Q: What does EAM (force field) give for FePt₃Ni₁₂ (space group P4/mmm)?
A: The frequency of the lowest Γ-point optical mode (negative values denote imaginary frequencies) is 63.61 cm^-1.

Q: What does rVV10 give for C₁₂H₁₀Cl₂ZnN₂O₄ (space group P1̄) (uniaxial [100] strain of -3%)?
A: The atomic volume is 10 A^3/atom.

Q: What does DFT (PBEsol) give for Pb3ZnS4 (space group Pmn21)?
A: The effective mass of electrons is 0.32 m_e.

Q: What does HSE12s give for MnFePtCo (space group Imm2) (uniaxial [100] strain of -3.6%) (remark: doubtful: it relaxed to a cell whose proportions differ from the given one's by over 8%)?
A: The density of states within about 0.4 eV of the Fermi energy is 0.322 states/eV per atom, the maximum spin magnetic moment on a single atom is 4.450 μB, the E_strained − E_unstrained is 10.68 meV atom⁻¹ and the uniaxial stress (tension positive) is -4.543 GPa.

Task: estimate the SevenNet-0 (machine-learned potential) result for SrCd3Al2 (space group P6/mmm).
Answer: formation energy per atom -0.2 eV/atom

Q: What does HISS give for TaRuCu₃Pt (space group Cm) (Cm-type order, 33% pairs of dissimilar atoms) (remark: doubtful: it includes the strain energy of another functional's geometry)?
A: The energy relative to the R3m ordering is 1.151 meV atom⁻¹.

Task: estimate the r2SCAN+rVV10 result for YPd2Ge2 (space group P4/nmm).
Answer: density of states within about 0.2 eV of the Fermi energy 0.465 states/eV per atom

Q: What does DFT (PBEsol) give for Ti3Sn (space group Cmcm) (at 12 GPa)?
A: The density of states within about 0.2 eV of the Fermi energy is 0.845 states/eV per atom.

Task: estimate the optPBE-vdW result for Ta₄ReTe₁₀ (space group Cm) (biaxially strained by -1% in the (001) plane).
Answer: density of states within about 0.4 eV of the Fermi energy 0.525 states/eV per atom

Task: estimate the PET-OMAD-S (machine-learned potential) result for HfZrN2 (space group C2/m) (+1% biaxial strain in the (001) plane).
Answer: E_strained − E_unstrained 3.210 meV atom⁻¹ and avg. in-plane stress (+ = tension) 4.343 GPa

Q: What does B3LYP give for CsLaCdTe₃ (space group Cmcm) (uniaxial [100] strain of -0.75%)?
A: The calculated direct gap Eg,dir is 2.846 eV.

Q: What does optB88-vdW give for Na₂Li₂RhO₄ (space group C2/m) (remark: doubtful: it includes the strain energy of another functional's geometry)?
A: The formation energy per atom is -1.7 eV/atom.

Task: estimate the HSE06 hybrid DFT result for IrCu (space group Pm3̄m).
Answer: density of states within about 0.2 eV of the Fermi energy 0.416 states/eV per atom, spin polarisation in the vicinity of the Fermi level -22.05 % and maximum spin magnetic moment on a single atom 0.975 μB

Q: What does OFR2 give for HfMoCN (space group P3m1)?
A: The calculated band-gap energy is 0.0 eV.

Task: estimate the HSE06 hybrid DFT result for Nb₃Ir (space group Pm3̄n) (biaxially strained by +1.2% in the (111) plane).
Answer: calculated band-gap energy 0.0 eV
Experiment gives unstrained Nb3Ir (A15, Pm-3n) a band gap of 0 eV (a metal, no gap).

Q: What does r2SCAN meta-GGA give for In₄BP₂As₃ (space group R3m)?
A: The lattice parameter along the a axis is 4.098 Å, the c-axis length is 50.57 Å, the crystallographic density Dx is 5.126 g/cc and the mean NN distance is 2.421 Å.

Task: estimate the r2SCAN-L result for cubic TiS₂ (space group Fd3̄m) (uniaxial [001] strain of -0.8%).
Answer: atomic volume 19 A^3/atom
As measured, unstrained TiS2 (C2/m) has a volume of 39.12 Å³/atom (diffraction).

Task: estimate the HSE06 hybrid DFT result for TaNb₂SiC₄ (space group P3m1) (P3m1-type order, 10% pairs of dissimilar atoms).
Answer: calculated band-gap energy 0.0 eV

Q: What does PET-OMAD-S (machine-learned potential) give for ordered Cs₁.₅Na₁.₅Bi (space group P3m1)?
A: The frequency of the lowest Γ-point optical mode (negative values denote imaginary frequencies) is 24.10 cm^-1.

Q: What does r2SCAN meta-GGA give for Ru₂CoPt₄Cu (space group P4/mmm) (biaxially strained by -0.5% in the (001) plane)?
A: The density of states within about 0.2 eV of the Fermi energy is 0.900 states/eV per atom, the spin polarisation in the vicinity of the Fermi level is -18.93 % and the maximum spin magnetic moment on a single atom is 2.267 μB.

Task: estimate the optB88-vdW result for BaCa₂Zn₂CdSn (space group R3m).
Answer: formation energy per atom -0.4 eV/atom

Task: estimate the SevenNet-0 (machine-learned potential) result for Y₃Ni₂AgAl₃ (space group P6̄2m).
Answer: formation energy per atom -0.5 eV/atom

Q: What does r2SCAN meta-GGA give for HfVPd₁₀ (space group C2/m)?
A: The atomic volume is 15 A^3/atom.

Q: What does PBEsol+DMFT give for Mn₂CoGe (space group P4/mmm) (biaxially strained by -1.5% in the (001) plane)?
A: The largest persistent d-electron local moment in the paramagnet is 2.282 μB and the maximum instantaneous local moment of a d shell is 2.803 μB.

Q: What does r2SCAN meta-GGA give for Ga₄SnSb₂Se (space group I4̄2m)?
A: The bulk elastic modulus is 51 GPa.

Task: estimate the HSE06 hybrid DFT result for KAgTlAlS4 (space group I-4).
Answer: formation energy per atom -0.7 eV/atom

Task: estimate the MACE-MPA-0 (machine-learned potential) result for La₂Co₂PbGe₃Si₂ (space group Cm).
Answer: speed of sound (shear waves, polycrystal) 2.367 km s⁻¹ and Debye temperature derived from elastic moduli 292.3 K

Task: estimate the r2SCAN meta-GGA result for TiCo₆Ge₆ (space group P6/mmm) (uniaxial [0001] strain of -2.25%).
Answer: atomic volume 12 A^3/atom

Task: estimate the HSE06 hybrid DFT result for Cs₂PdHg₂Cl₈ (space group C2/m) (at the lattice parameters of Rb₂PdHg₂Cl₈).
Answer: calculated direct gap Eg,dir 3.551 eV

Task: estimate the BEEF-vdW result for M'-YTaO₄.
Answer: atomic volume 13 A^3/atom
Measurements on YTaO4 (P2/c) find a volume of 12.21 Å³/atom (diffraction).

Q: What does PET-MAD-S 1.6 (machine-learned potential) give for Mg₄Sn₃GeAs₈ (space group P1)?
A: The bulk elastic modulus is 53 GPa.

Task: estimate the WC result for CrPd₃ (space group I4/mmm) (biaxially strained by -2.4% in the (001) plane).
Answer: total magnetic moment per atom 0.7 μ_B/atom